Calculated properties

At the DFT (PBE) level, distrontium rhodate (I4/mmm) shows a heat of formation of -2.10 eV/atom. According to DFT (PBEsol), ordered Hf₀.₅Ti₀.₅Sn₀.₅Si₀.₅O₄ (I-4m2) (at 16 GPa) has a unit cell dimension a of 6.353 Å, a unit-cell parameter c of 6.310 Å, a mass density of 6.535 g cm⁻³, a mean distance to the closest neighbouring atom of 1.783 Å, a min. O–1NN distance of 1.613 Å and a maximum first-shell bond length around oxygen of 1.889 Å. At the DFT-LDA level, indium monotelluride (R3m) (remark: without LO-TO splitting) shows an ω_max(Γ) of 205 cm-1. At the rigid-ion Morse (force field) level, Sr₂TiSnO₆ (P4/mmm) (at 8 GPa) shows a mean atomic volume of 12.2 Å³ per atom. According to PET-OMAD-S (machine-learned potential), ordered Si₀.₂₅Ge₁.₇₅Mo (Pm) has a polycrystalline shear modulus in the Voigt-Reuss-Hill approximation of 109.6 GPa, an E_VRH of 270.9 GPa, a Poisson's ratio (Voigt–Reuss–Hill average) of 0.235, a longitudinal sound speed in the polycrystalline material of 6.160 km s⁻¹, a S-wave velocity of the polycrystalline material of 3.624 km s⁻¹ and a Debye temperature from elastic constants of 482.1 K. According to DFT-LDA, B₃AlAs₂Bi₂ (Cm) has a N(E) within ~0.2 eV of EF of 0.192 states/eV per atom. In experiments on MnTiO3 (R-3), the ordered moment is 4.529 μB (for Mn, 5 K, neutron powder diffraction). At the DFT (PBE) level, MnTiO3 (Imma) (remark: not the ground state) shows a maximum site-projected spin moment of 4.244 Bohr magnetons. At the DFT-LDA level, Si₈CGe₇ (C2) (+0.75% biaxial strain in the (001) plane) shows a calculated band gap of 0.33 eV.